Computed values

Calculations on HfTi2Zn (space group P4/mmm) with TM yield a volume per atom of 17.0 Å³/atom. With r2SCAN, we obtain for MoPdNi2Ge2 (space group P4mm) (-1.5% uniaxial strain along [001]) a volume per atom of 13.5 Å³/atom. With HISS, we obtain for In4Ga2As3Sb3 (space group P3m1) a volume per atom of 29.3 Å³/atom. With r2SCAN, we obtain for δ-AuSn (biaxially strained by -2.4% in the (0001) plane) a volume per atom of 22.3 Å³/atom. As measured, unstrained AuSn (P63/mmc) has a volume of 22.35 Å³/atom (diffraction). Calculations on Au5GeSb (space group P4/mmm) with MACE-MPA-0 (machine-learned potential) yield a volume per atom of 20.0 Å³/atom. With PBE0, we obtain for InGa3P4 (space group Pm) (under 6 GPa) a volume per atom of 20.3 Å³/atom. With LDA, we obtain for SnGe3SeTe3 (space group Pm) a volume per atom of 25.7 Å³/atom. Calculations on TaNbW10 (space group P-1) with PET-MAD-S 1.6 (machine-learned potential) yield a volume per atom of 16.3 Å³/atom. With PBEsol, we obtain for GaAlNAs (space group P3m1) (under 6 GPa) a volume per atom of 15.6 Å³/atom. With PBEsol, we obtain for HfZrO4 (space group Cmmm) (at 9 GPa) a volume per atom of 12.1 Å³/atom. Calculations on antifluorite Na2S (space group Fm-3m) with PBEsol yield a volume per atom of 23.0 Å³/atom. Experimentally, Na2S (Fm-3m) has a volume of 23.39 Å³/atom (diffraction). Calculations on Au2AgZn (space group P4/mmm) with BLYP yield a volume per atom of 18.2 Å³/atom. With HISS, we obtain for cubic zirconium trialuminide (under 6 GPa) a volume per atom of 16.2 Å³/atom. In the lab, ZrAl3 (I4/mmm) at ambient pressure shows a volume of 17.34 Å³/atom (diffraction). Calculations on HfSc3Ga4Sb4 (space group I4mm) with PET-OMAD-S (machine-learned potential) yield a volume per atom of 21.2 Å³/atom. With r2SCAN, we obtain for MgHgS2 (space group R-3m) a volume per atom of 24.1 Å³/atom. Calculations on ZnZr2N (space group R3m) with vdW-DF2 yield a volume per atom of 17.5 Å³/atom. Calculations on In3GaAs4 (space group Amm2) with r²SCAN+D3(BJ)-ATM yield a volume per atom of 26.7 Å³/atom. With r2SCAN, we obtain for Ag5In (space group P2/m) a volume per atom of 18.0 Å³/atom. Calculations on BaHBr2 (space group P2/m) with r²SCAN+D4 yield a volume per atom of 28.8 Å³/atom. Calculations on Nb3W3Ge2Si (space group P-62m) with r2SCAN yield a volume per atom of 15.8 Å³/atom. With r2SCAN, we obtain for BeCd2STe2 (space group Cm) a volume per atom of 27.2 Å³/atom. With PBEsol, we obtain for Cs3RbSe2 (space group P-4m2) a volume per atom of 46.4 Å³/atom. With r2SCAN, we obtain for boron nitride (BN) (space group F-43m) a volume per atom of 5.9 Å³/atom. As measured, BN (F-43m) has a volume of 5.91 Å³/atom (diffraction). Calculations on MoSi2-type Ti2Zn (space group I4/mmm) with SevenNet-l3i5 (machine-learned potential) yield a volume per atom of 16.3 Å³/atom. With PBEsol+U, we obtain for NiPdAg2O4 (space group P2/m) a volume per atom of 12.2 Å³/atom. With PET-OMat-S (machine-learned potential), we obtain for Zn2CdHgSe4 (space group I-42m) a volume per atom of 26.8 Å³/atom. Calculations on wurtzite CdS (space group P63mc) (-2.25% uniaxial strain along [1-100]) with r2SCAN yield a volume per atom of 25.2 Å³/atom. In experiments on unstrained CdS (P63mc), the volume is 25.12 Å³/atom (diffraction). Calculations on MgScZr2C (space group P4/mmm) with PET-OMAD-S (machine-learned potential) yield a volume per atom of 18.7 Å³/atom. With PBEsol, we obtain for BaSrAs2 (space group P-6m2) a volume per atom of 32.6 Å³/atom. With r²SCAN+SOC, we obtain for Ir2ZnAl (space group I4/mmm) a volume per atom of 13.4 Å³/atom. With r2SCAN, we obtain for Li3NbTe4 (space group P-43m) a volume per atom of 36.5 Å³/atom. With r2SCAN, we obtain for Co2HfSi2 (space group I4/mmm) (biaxially strained by +2% in the (110) plane) a volume per atom of 13.5 Å³/atom.